Simulation summary

crystal, symmetry, case, functional, remark, volume [Å³/atom], experimental value
Ag₅PdAl₉, R3, biaxially strained by +1.2% in the (101̄0) plane, PET-OMat-S (machine-learned potential), -, 18.0, -
Mn₄P₃, C2/m, pressure: 3 GPa, DFT-PBEsol, -, 11.1, -
Bi2GeO5, Cmc21, -, DFT (r2SCAN), -, 14.7, volume 14.46 Å³/atom (diffraction)
SrLa₂Pd₉, R3̄m, pressure: 4 GPa, DFT (r2SCAN), -, 18.7, -
carbon dioxide, R3̄m, -, r2SCAN+D3(BJ), doubtful: two programs disagree under rVV10, 13.6, "CO2 (Pa-3): volume 14.82 Å³/atom (150 K, diffraction)"
urea phase IV (CH₄N₂O), -, pressure: 0.5 GPa, rVV10, -, 8.0, -
CuIn2SbSe2, I-4m2, -, r2SCAN+SOC, -, 27.9, -
HfGeW₂Si₂, Amm2, -, DFT-PBEsol, -, 15.3, -
C₂HgN₂S₂, C2/m, -, DFT (LDA), -, 17.0, volume 20.12 Å³/atom (diffraction)
FeMn₃Ni₃, R3m, under uniaxial strain of -1.6% in the [0001] direction, DFT-PBEsol, -, 10.2, -
ScCuTe₂, R3̄m, -, MACE-MPA-0 (machine-learned potential), -, 24.5, -
LiGe₂P₃, Cm, -, DFT (LDA), -, 19.7, -
PtNi₄Al₅, P4/m, -, DFT (r2SCAN), -, 12.3, -
FeCo₄Pt₆Mn, Pmm2, -, hybrid DFT (HSE06), doubtful: it relaxed to a cell whose proportions differ from the given one's by over 8%, 14.4, -
Co₃PtNi₂, P3m1, -, MACE-MPA-0 (machine-learned potential), -, 12.1, -
cubic K₃ScF₆, Fm3̄m, -, DFT (LDA), -, 16.6, -